Calculated properties

Sc6TeO12 in R-3, at 12 GPa | GW (G₀W₀@PBE) | E_onset (α = 10 μm⁻¹): 6.884 eV | spectral reflectance at 589 nm: 10.87 % | index of refraction at 589 nm: 1.984 | k (589 nm): 0.000 | index of refraction at 193 nm: 2.472 | k (193 nm): 0.097
AsB₂In₄N₄P in Cm | PET-OMat-S (machine-learned potential) | mean atomic volume: 14.9 A^3/atom
H₄V in C2/c, on the lattice of SnH4 | SCAN+rVV10 | density of states within about 0.2 eV of the Fermi energy: 0.947 states/eV per atom | spin polarisation near the Fermi level: 100 % | largest on-site spin moment: 1.080 μ_B
AgAs₂CuGa₄Te₄ in C222 | HSE | mean atomic volume: 26.9 A^3/atom
YS2 in P21/c | GGA-PBEsol (remark: without LO-TO splitting) | top zone-centre optical mode: 365 cm⁻¹
Fe7Ru in Fm-3m | HSE | calculated energy gap: 0.00 eV
InGaAlS3 in Cm | r²SCAN+D3(BJ) | average of the 3 shortest interatomic distances from the S site: 2.399 Å
NaPbHfNbO6 in F-43m | HSE06@PBE | calculated energy gap: 4.52 eV
RuCuAl3 in I4mm | r²SCAN | crystallographic density D_x: 6.033 g/cc | nearest-neighbor distance averaged over all atoms: 2.555 Å | length of lattice vector a: 3.122 Å | lattice constant c: 13.87 Å | average of the 14 shortest interatomic distances from the Ru site: 2.773 Å
Ge₄S₃Se₂Sn in I4/mmm, at 1 GPa | GGA-PBEsol | mean atomic volume: 20.8 A^3/atom
AgAuLa₂Mg₄ in Amm2, Amm2 order with 44% unlike pairs | MS-PBEl | density of states within about 0.4 eV of the Fermi energy: 0.629 states/eV per atom
Sc4SiGeTe2 in P2/m | AM05 | mean atomic volume: 22.5 A^3/atom
AuNi₆Pt in P4/mmm, -0.75% biaxial strain in the (001) plane | r²SCAN | density of states within about 0.2 eV of the Fermi energy: 1.285 states/eV per atom | spin polarisation near the Fermi level: -75.88 % | largest on-site spin moment: 0.794 μ_B
Ba2WO5 in Pnma, +1.5% biaxial strain in the (001) plane, other dimensions held | GGA-PBEsol | strain-induced change in total energy: 3.532 meV atom⁻¹ | average in-plane normal stress (+ tensile, − compressive): 2.769 GPa
AuFe₄Ti₅ in P4/mmm | HSEsol | calculated energy gap: 0.00 eV
Co2Al3 in P-3m1 | r²SCAN | length of lattice vector a: 3.987 Å | lattice constant c: 4.835 Å | crystallographic density D_x: 4.959 g/cc | nearest-neighbor distance averaged over all atoms: 2.402 Å
CuIO₂Sr₂ in R3̄m | GGA-PBEsol | mean atomic volume: 23.4 A^3/atom
MgO₂Sc₆Zn in Fm3̄m | GGA-PBEsol | mean atomic volume: 16.8 A^3/atom
AsGa₄Sb₃ in I4̄2m | r²SCAN | arithmetic mean of the Voigt and Reuss shear moduli: 36.80 GPa | modulus of elasticity (Hill average): 90.94 GPa | elastic tensor component C11: 92.51 GPa | elastic tensor component C12: 40.05 GPa | elastic tensor component C13: 39.90 GPa
Ga₂ScSe₆Y₃ in Cm, +1.6% biaxial strain in the (100) plane | HSE | calculated energy gap: 0.00 eV
NaAlW₂O₈ (sodium aluminum tungstate) in P3̄m1 | GGA-PBEsol | median ħω of optical transitions: 7.920 eV
Nb₅Se₄ in I4/m, +2.25% shear strain between [001] and [100] | HSE | calculated energy gap: 0.00 eV; vs experiment: unstrained Nb5Se4 (I4/m): band gap = 0 eV (a metal, no gap)
PuTl₃ in Pm3̄m | DFT-LDA | mean atomic volume: 24.7 A^3/atom
Br₃IrTe₆ in R3̄c | r²SCAN+rVV10 | hole effective mass (harmonic mean over directions): 0.679 m0